Computed values

## hexagonal BN in P6₃/mmc, no. 194, ε_biax = +1% in the (0001) plane
rVV10 results
remark: without LO-TO splitting
top optical phonon: 1275 cm-1
measured: unstrained BN (hexagonal layered (h-BN), P63/mmc): highest zone-centre phonon 1365 cm⁻¹ (powder, Raman spectroscopy)

## trigonal MgSiP₂ in P3m1, no. 156
PBE results
remark: without LO-TO splitting
top optical phonon: 534 cm-1